Nb$_{3}$Mo$_{3}$PtAl [R3, no. 146], +1% uniaxial strain along [0001] by DFT (PBE) => average DOS within approximately ±0.2 eV of the Fermi level 1.256 states/eV per atom, strain-induced change in total energy 0.984 meV atom⁻¹, tension-positive uniaxial stress 1.858 GPa
Ta3Nb2C5 [C2/m] by rev-vdW-DF2 (remark: doubtful: it includes the strain energy of another functional's geometry) => enthalpy of formation -0.67 eV atom⁻¹
Al2NP [P3m1] by DFT (PBEsol) => cell volume per atom 14.9 Å³/atom
ZnGeO$_{3}$ [R32, no. 155] by DFT (PBEsol) => calculated min. direct gap 1.773 eV
Ti4NbN5 [C2/m] by PET-OMAD-S (machine-learned potential) => bulk modulus 271 GPa
RuAl$_{2}$ [I4/mmm, no. 139] by PET-OMat-S (machine-learned potential) => elastic modulus C$_{44}$ 154.5 GPa, ν$_{VRH}$ 0.235, polycrystalline longitudinal sound velocity 7.122 km s⁻¹, speed of sound (shear waves, polycrystal) 4.192 km s⁻¹, θ$_{D}$ from elastic constants 573.7 K [experiment: RuAl2 (orthorhombic TiSi2 type, Fddd): Debye temperature = 520 K (ceramic, from elastic constants, ultrasonic pulse echo)]
WMo$_{2}$C$_{3}$ [P-6m2, no. 187], +2% uniaxial strain along [1-100] by DFT (r2SCAN) => average DOS within approximately ±0.2 eV of the Fermi level 0.188 states/eV per atom, strain-induced change in total energy 7.569 meV atom⁻¹, tension-positive uniaxial stress 11.58 GPa
glaserite-type K$_{1.5}$Na$_{0.5}$SeO$_{4}$, +3% uniaxial strain along [1-100], other dimensions held by DFT (r2SCAN) => frequency of the lowest Γ-point optical mode (negative values denote imaginary frequencies) 30.40 cm-1, mean clamped-ion dielectric constant 2.396, zero-frequency electronic refractive index (directional average) 1.548
ordered Sr$_{0.5}$Ca$_{0.5}$F$_{2}$ [R-3m, no. 166], -1.5% biaxial strain in the (0001) plane by PET-OMAD-S (machine-learned potential) => strain-induced change in total energy 2.632 meV atom⁻¹, direction-averaged in-plane stress σ$_{ip}$ (positive for tension) -1.929 GPa
GaSbSTe2 [R3m] by PET-OMat-S (machine-learned potential) (remark: without LO-TO splitting) => top zone-centre optical mode 258 cm-1
Au$_{2}$Ag$_{3}$Pd$_{3}$ [P4mm, no. 99] by DFT (PBEsol) => crystallographic density D$_{x}$ 13.60 g cm⁻³, average nearest-neighbour interatomic distance 2.792 Å, lattice parameter a 3.976 Å, c-axis lattice parameter 8.011 Å, average nearest-neighbor distance at the 12-coordinate Pd site 2.801 Å
InSb by PBE+D3(BJ) (remark: without LO-TO splitting) => top zone-centre optical mode 173 cm-1 [experiment: highest zone-centre phonon = 179.5 cm⁻¹ (300 K, THz-TDS and far-FTIR reflectivity)]
ordered ZnS$_{0.4}$Se$_{0.4}$Te$_{0.2}$ [R3m, no. 160], +1.6% biaxial strain in the (0001) plane, other dimensions held by DFT (PBEsol) => strain-induced change in total energy 4.708 meV atom⁻¹, direction-averaged in-plane stress σ$_{ip}$ (positive for tension) 2.270 GPa
ZrMoSe$_{4}$, two-dimensional crystal, +2% uniaxial strain in its plane, at right angles to a shortest lattice vector by DFT (PBEsol) => average DOS within approximately ±0.2 eV of the Fermi level 0.551 states/eV per atom, strain-induced change in total energy 2.503 meV atom⁻¹, σ$_{2D}$ (uniaxial, tensile positive) 1.259 N/m
Zr$_{3}$Si$_{5}$C$_{8}$ [P3m1, no. 156] by DFT-LDA (remark: doubtful: it includes the strain energy of another functional's geometry) => enthalpy of formation 0.02 eV atom⁻¹
PdRuSi2 [P21/m] by DFT (PBE) => crystallographic density D$_{x}$ 7.676 g cm⁻³, average nearest-neighbour interatomic distance 2.436 Å, lattice parameter a 5.662 Å, cell length b 3.115 Å, c-axis lattice parameter 6.468 Å, lattice parameter β (conventional cell) 90.49 °
SrCuSb [P6$_{3}$/mmc, no. 194] by MACE-MPA-0 (machine-learned potential) => cell volume per atom 26.3 Å³/atom
ordered W$_{0.75}$Mo$_{0.25}$S$_{1.5}$Se$_{0.5}$ [Imm2, no. 44], +2% biaxial strain in the (010) plane by PBE+D3(BJ) => average electron effective mass 0.53 m0
L12 Pt3Ga [Pm-3m] by DFT (PBE) => average DOS within approximately ±0.2 eV of the Fermi level 0.682 states/eV per atom, average electron speed at the Fermi level 3.401 10⁵ m/s
KYAg8 [C2/m], -3% biaxial strain in the (001) plane by MACE-MPA-0 (machine-learned potential) => cell volume per atom 23.0 Å³/atom
TiGe$_{2}$ [Immm, no. 71] by PET-OMAD-S (machine-learned potential) => cell volume per atom 15.6 Å³/atom [experiment: TiGe2 (Fddd): volume = 15.97 Å³/atom (diffraction)]
ordered Ta$_{0.75}$Nb$_{0.25}$Ni$_{2}$ [P3m1, no. 156] by LAK (remark: doubtful: it includes the strain energy of another functional's geometry) => enthalpy of formation -0.08 eV atom⁻¹
Pb$_{2}$SnTiO$_{6}$ [R3m, no. 160] by AM05 => average electron effective mass 0.87 m0
ordered Sn$_{0.5}$Si$_{0.5}$O$_{2}$ [P2, no. 3] by DFT (PBE) (remark: doubtful: this method may have relaxed the cell to another structure than the given one) => enthalpy of formation -1.91 eV atom⁻¹
SrTiO$_{3}$ [P4/mbm, no. 127], -1.6% biaxial strain in the (110) plane by DFT (PBEsol) => lattice parameter a 5.494 Å, c-axis lattice parameter 3.834 Å, crystallographic density D$_{x}$ 5.269 g cm⁻³, average nearest-neighbour interatomic distance 2.086 Å, minimum first-shell distance around O 1.917 Å, longest O–neighbour distance in the first coordination sphere 1.967 Å [experiment: unstrained SrTiO3 (Pm-3m): density = 5110 kg/m³ (298 K)]
ScGe$_{2}$SbS$_{5}$, two-dimensional crystal, -2% biaxial strain in its plane by TPSS => calculated min. direct gap 0.938 eV
ordered Sn$_{0.5}$Ge$_{0.25}$Si$_{0.25}$Se$_{2}$ [Cmm2, no. 35] by revPBE => average DOS within approximately ±0.4 eV of the Fermi level 0.419 states/eV per atom
La2MoFePb2 [P-4m2] by SevenNet-0 (machine-learned potential) => frequency of the lowest Γ-point optical mode (negative values denote imaginary frequencies) -64.60 cm-1
ordered GaTe$_{0.5}$Se$_{0.5}$ [P-6m2, no. 187], at 4 GPa by PBE+D3(BJ) => cell volume per atom 24.6 Å³/atom
ordered Mg$_{0.5}$Cd$_{0.5}$WO$_{4}$ [P2, no. 3] by TPSS (remark: doubtful) => hole effective mass (harmonic mean over directions) 2.301 m0
Ir by DFT-LDA => cell volume per atom 13.8 Å³/atom [experiment: volume = 14.15 Å³/atom (diffraction)]
ZnS [P63/mmc] by CHGNet 0.3.0 (machine-learned potential) => cell volume per atom 16.8 Å³/atom [experiment: ZnS (4-layer polytype, P63mc): volume = 19.81 Å³/atom (diffraction)]